[r2SCAN+D3(BJ)] BrF5 (space group Cmc21), at 1.5 GPa (remark: without LO-TO splitting): highest zone-center phonon frequency = 679 cm⁻¹
[LDA] hexagonal SrAg5 (space group P6/mmm, #191) (remark: without LO-TO splitting): highest zone-center phonon frequency = 219 cm⁻¹
[r2SCAN+D3(BJ)-ATM] rhombohedral LaY3O6 (space group R3, #146) (remark: without LO-TO splitting): highest zone-center phonon frequency = 593 cm⁻¹
[PET-MAD-S 1.6 (machine-learned potential)] fergusonite LuNbO4 (space group C2/c), +2% biaxial strain in the (001) plane (remark: without LO-TO splitting): highest zone-center phonon frequency = 748 cm⁻¹
[HSE06] Ti2Pt2GeSi (space group R3m) (remark: without LO-TO splitting): highest zone-center phonon frequency = 347 cm⁻¹
[PBEsol] Cs2KMoBrF5 (space group I4mm), -3% biaxial strain in the (001) plane (remark: without LO-TO splitting): highest zone-center phonon frequency = 483 cm⁻¹
[PBEsol] hexagonal LaCu2Ga3 (space group P6/mmm, #191), (10-10) in-plane biaxial strain of +1.6%, no out-of-plane cell relaxation (remark: without LO-TO splitting): highest zone-center phonon frequency = 239 cm⁻¹
[PET-OMat-S (machine-learned potential)] InGa3N3As (space group Cm) (remark: without LO-TO splitting): highest zone-center phonon frequency = 574 cm⁻¹
[PBEsol] hexagonal Ga2O (digallium monoxide) (space group P6_3mc, #186) (remark: without LO-TO splitting): highest zone-center phonon frequency = 466 cm⁻¹
[r2SCAN] monoclinic MgV2O6 (magnesium metavanadate) (space group C2/m, #12), -0.8% (001) biaxial strain (remark: doubtful: this method may have relaxed the cell to another structure than the given one; without LO-TO splitting): highest zone-center phonon frequency = 1017 cm⁻¹ [lab value: unstrained MgV2O6 (monoclinic brannerite-type, C2/m): highest zone-centre phonon 922 cm⁻¹ (powder, 300 K, Raman)]
[rVV10] AgAuBr2Cl2 (space group P-1), -4.5% biaxial strain in the (001) plane, other dimensions held (remark: without LO-TO splitting): highest zone-center phonon frequency = 323 cm⁻¹
[PET-OMAD-S (machine-learned potential)] hexagonal ordered Cs0.5Rb0.5YSe2 (space group P-6m2, #187) (remark: without LO-TO splitting): highest zone-center phonon frequency = 229 cm⁻¹
[r2SCAN] SrOs2O6 (space group P-31m), +1% biaxial strain in the (0001) plane (remark: without LO-TO splitting): highest zone-center phonon frequency = 675 cm⁻¹
[PBEsol] rhombohedral B3AlPSb3 (space group R3m, #160) (remark: without LO-TO splitting): highest zone-center phonon frequency = 595 cm⁻¹
[PBEsol] InSb2Te (space group P-1), -1.5% biaxial strain in the (010) plane (remark: without LO-TO splitting): highest zone-center phonon frequency = 153 cm⁻¹
[PET-MAD-S 1.6 (machine-learned potential)] NaCaLaH6 (space group P3) (remark: without LO-TO splitting): highest zone-center phonon frequency = 1124 cm⁻¹
[PBEsol] monoclinic LiCdAlTe3 (space group Cm, #8) (remark: without LO-TO splitting): highest zone-center phonon frequency = 354 cm⁻¹
[r2SCAN] monoclinic Ba3Zn2As4 (space group C2/m, #12), using the Ba3Zn2P4 cell parameters (remark: without LO-TO splitting): highest zone-center phonon frequency = 266 cm⁻¹
[HSE06+D3(BJ)] tetragonal Nb3Te2 (space group I4/mmm, #139), -2% (001) biaxial strain (remark: without LO-TO splitting): highest zone-center phonon frequency = 289 cm⁻¹
[CHGNet 0.3.0 (machine-learned potential)] rhombohedral VPbO2 (space group R-3m, #166), uniaxial [1-100] strain of +2% (remark: without LO-TO splitting): highest zone-center phonon frequency = 498 cm⁻¹
[MACE-MPA-0 (machine-learned potential)] tetragonal ZrRh2Li (space group P4/mmm, #123), under +1.2% shear between [110] and [001] (remark: without LO-TO splitting): highest zone-center phonon frequency = 414 cm⁻¹
[BEEF-vdW] rhombohedral LiGeP (space group R3m, #160) (remark: without LO-TO splitting): highest zone-center phonon frequency = 528 cm⁻¹
[EAM (force field)] hcp metallic silver (space group P6_3/mmc, #194), under +4.5% shear between [0001] and [11-20] (remark: without LO-TO splitting): highest zone-center phonon frequency = 174 cm⁻¹
[r2SCAN] orthorhombic Ga3P2Sb (space group Imm2, #44) (remark: without LO-TO splitting): highest zone-center phonon frequency = 367 cm⁻¹ [lab value: Ga3P2Sb (alloy, F-43m): highest zone-centre phonon 335 cm⁻¹ (film, Raman scattering)]